Formula; Symmetry; Case; Method; Result; measured
Ni₃Cd₃B₄O₁₂; R3; -; PBE+U; "lattice parameter a 8.462 angstrom; lattice parameter c 12.77 angstrom"; -
BaPbTiSnO6; F-43m; +2.4% uniaxial strain along [001]; DFT-LDA; calculated minimum direct band gap 3.052 eV; -
CuGaS₂ (copper gallium sulfide); P6₃/mmc; -; DFT-LDA; "directionally averaged hole effective mass (harmonic mean) 0.573 m_e; modulus of rigidity (Hill average) 21.06 GPa; Young's modulus (Voigt–Reuss–Hill average) 58.23 GPa; elastic stiffness c11 107.0 GPa; elastic stiffness c12 43.78 GPa"; CuGaS2 (I-42d): hole mass = 0.69 m_e (single crystal, Hall-effect analysis)
GaB₂N₂P; P3m1; using the AlB₂N₂P cell parameters; r2SCAN meta-GGA; "elastic stiffness c13 104.5 GPa; elastic stiffness c33 604.1 GPa; elastic stiffness c44 139.7 GPa; ν (Hill average) 0.264; polycrystalline longitudinal elastic wave velocity v_l 9.810 km s⁻¹; transverse acoustic velocity v_T in polycrystalline form 5.557 km s⁻¹"; -
Zr₂BiNaO₆; R3; (101̄0) biaxial strain, ε_∥ = +2%, ε_⊥ = 0; r2SCAN meta-GGA; static dielectric constant 38.6; -
ordered WSe₁.₇₅Te₀.₂₅; P3m1; +3% (0001) biaxial strain; GFN1-xTB (tight binding); "directionally averaged hole effective mass (harmonic mean) 0.596 m_e; energy difference ΔE with respect to the unstrained lattice 19.64 meV per atom; average in-plane stress (tensile positive) 5.265 GPa"; -
PtSeTe; -; two-dimensional structure; HSE06 hybrid DFT; calculated minimum direct band gap 1.815 eV; -
Ga₇PSb₆; R3m; -; PET-OMat-S (machine-learned potential); volume 28.7 Å3/atom; -
W₂CoFeO₈; P2; +2% (001) biaxial strain; DFT (PBE); "d_max from Co to its first coordination shell 2.202 angstrom; ε_zz (z normal to the (001) plane) -1.456 %"; -
SiP (silicon phosphide); -; two-dimensional structure; DFT-LDA; ionization potential (IP) 5.95 eV; -
cubic barium titanate; Pm3̄m; uniaxial [001] strain of +4.5%, laterally clamped; DFT (PBEsol); "mean nearest-neighbour (NN) spacing 2.174 angstrom; minimum first-shell distance around Ba 2.816 angstrom; d_max from Ba to its first coordination shell 2.880 angstrom"; -
Hf2ZrSe3Te3; Cm; +1% uniaxial strain along [010]; PBE+D3(BJ); calculated bandgap 0.00 eV; -